PBEsol run on InGaP2 (space group Pmn21), (100) surface, 8.0 Å film finished: computed band gap Eg = 1.7 eV; vs experiment: bulk Ga0.5In0.5P (alloy, F-43m): band gap 1.9 eV (298 K, direct, disordered, lattice-matched to GaAs, spectroscopic ellipsometry)
PBEsol run on CdZnSeS (space group I212121) finished: computed band gap Eg = 0.9 eV; vs experiment: Cd0.5Zn0.5S0.5Se0.5 (wurtzite, P63mc): band gap 2.43 eV (film, 300 K, optical transmission)